Computed values

| Formula | Space group | Theory | Volume [Å3/atom] | measured |
|---|---|---|---|---|
| C7H6ClFO3S | P2_1/c, monoclinic | r2SCAN+rVV10 | 11.1 | - |
| HfV2Pd9 | P4/mmm, tetragonal | r²SCAN | 15.0 | - |
| MgNi5 | Cmmm | r²SCAN | 11.3 | - |
| ZrTi3Zn8 | P3m1 | r²SCAN | 15.2 | - |
| CaYRhGe2 | C2/m, monoclinic | r²SCAN | 21.0 | - |
| RaBe3O4 | P-62c, hexagonal | r²SCAN | 11.2 | - |
| Zr4Co2Ga5 | P2/m, monoclinic | r²SCAN | 17.3 | - |
| Mg4Pd | I4_1/a, tetragonal | r²SCAN | 20.8 | - |
| In5GaCl8 | F-43m, cubic | r2SCAN+rVV10 | 34.0 | - |
| Mg2Ni12P7 | P-6, hexagonal | r²SCAN | 11.8 | - |
| C10H7F2MnO2 | P-1, triclinic | r2SCAN+rVV10 | 10.2 | volume = 10.77 Å³/atom (113 K, diffraction) |
| C13H12Br2N2OZn | P-1 | r2SCAN+rVV10 | 11.4 | - |
| RbMgBrCl2 | P4/mmm, tetragonal | r2SCAN+rVV10 | 26.3 | - |
| Tl4HgCl4 | I4/m, tetragonal | r2SCAN+rVV10 | 34.6 | - |
| Li4TiF7 | Imm2, orthorhombic | r2SCAN+U | 12.1 | - |
| C5H8N4OS | P2_1/c, monoclinic | r2SCAN+rVV10 | 9.6 | volume = 10.23 Å³/atom (293 K, diffraction) |
| Cr4(P4O13)(PO4)(P2O7) | P-1, triclinic | r2SCAN+U | 12.1 | - |
| La2Pt2SbP | P3m1, trigonal | r²SCAN | 23.5 | - |
| ZnTe | Pmmn | r2SCAN+rVV10 | 30.0 | ZnTe (F-43m): volume = 28.22 Å³/atom (diffraction) |
| Ra6Ru3O12Cl2 | P-3m1, trigonal | r²SCAN | 20.5 | - |
| ScTiCr4 | I-4m2, tetragonal | r²SCAN | 15.6 | - |
| CsTlZrF6 | P312, trigonal | r²SCAN | 23.8 | - |
| Cs2GeI4 | I4/mmm, tetragonal | r2SCAN+rVV10 | 46.0 | - |
| Ti4Cr2Zn3C3 | C2/c, monoclinic | r²SCAN | 12.7 | - |
| BaAgO2 | Cmcm, orthorhombic | r²SCAN | 18.1 | - |
| Ir3Ga2S2 | R-3m, rhombohedral | r²SCAN | 16.1 | - |
| TlAgBeBr4 | P2_1/m, monoclinic | r2SCAN+rVV10 | 27.0 | - |
| MoCr2MnB4 | Pmm2 | r²SCAN | 8.9 | - |
| C14H19N3O3 | P-1 | r2SCAN+rVV10 | 8.6 | - |
| Sr4IrBi | C2/c | r²SCAN | 36.6 | - |
| BaPd2GaSn | P4/nmm, tetragonal | r²SCAN | 23.1 | - |
| Ti4ZnSn | C2/m | r²SCAN | 17.2 | - |